Simulation summary

Compound & Space group & System & measured & Method & Remark & Result \\
\hline
ordered TaAs0.5P0.5 & Imm2, No. 44 & +1.5% uniaxial strain along [100] & - & PBE & - & ΔE vs. the undeformed cell 2.608 meV atom⁻¹; uniaxial stress (tension positive) 3.432 GPa \\
Bi2Sb2SeTe5 & Cm, No. 8 & - & - & r2SCAN & doubtful: it includes the strain energy of another functional's geometry & ΔEf -0.14 eV/atom \\
Ga2InP3 & P3m1, No. 156 & - & - & PET-OMat-S (machine-learned potential) & - & volume per atom 22.7 Å³/atom \\
Li4NbCu3O8 & C2/m & +4.5% biaxial strain in the (001) plane, other dimensions held & - & MACE-MPA-0 (machine-learned potential) & - & ΔE vs. the undeformed cell 26.67 meV atom⁻¹; average of the two in-plane principal stresses (tension taken as positive) 8.704 GPa \\
La4O9Y2 & C2/m, No. 12 & -2.25% biaxial strain in the (100) plane & - & r2SCAN & - & electron effective mass m* 1.25 m_e \\
BaO6SrTi2 & Fm-3m, No. 225 & +3.38% shear strain between [001] and [110] & - & PBE & - & mh* (harmonic average over directions) 1.184 m_e; ΔE vs. the undeformed cell 5.237 meV atom⁻¹; σ_shear 3.912 GPa \\
YbMn2Sb2 & P-3m1 & -2% biaxial strain in the (0001) plane & - & PBE & - & total magnetic moment per atom 0.00 μ_B/atom \\
MoN2Ti & P6_3/mmc, No. 194 & - & - & r2SCAN & - & lowest zone-center optical phonon frequency (negative if imaginary) 129.1 1/cm \\
Au2InSn & P4/mmm, No. 123 & - & - & PET-OMat-S (machine-learned potential) & doubtful: it relaxed to a cell whose proportions differ from the given one's by over 8% & C11 68.35 GPa; C12 68.42 GPa; C13 65.53 GPa; C33 74.24 GPa; C44 1.73 GPa \\
HfNi5 & F-43m & - & - & PBE & - & N(E) within ~0.2 eV of EF 1.133 states/eV per atom \\
ordered Zr0.5Hf0.5S2 & P4/mmm, No. 123 & - & - & SevenNet-0 (machine-learned potential) & - & volume per atom 20.3 Å³/atom \\
Ge2RbRu2 & Fddd, No. 70 & -2% biaxial strain in the (100) plane & - & PBE & - & volume per atom 22.0 Å³/atom \\
CuS & - & two-dimensional (2D) nanosheet & - & PBEsol & - & workfunction 5.78 eV \\
Rh3W & P6_3/mmc, No. 194 & -2% biaxial strain in the (0001) plane & unstrained Rh3W (P63/mmc): volume 14.00 Å³/atom (diffraction) & PBE & - & volume per atom 14.0 Å³/atom \\
Ag3CuIn4 & Pmm2 & - & - & PET-OMat-S (machine-learned potential) & - & ΔEf 0.03 eV/atom \\
AlCu2O4Sc & C2/m, No. 12 & on the lattice of Cu2InAlO4 & - & r2SCAN & - & mean NN distance 1.904 Å; ⟨dNN⟩ (Sc site, 6-fold coordination) 2.124 Å \\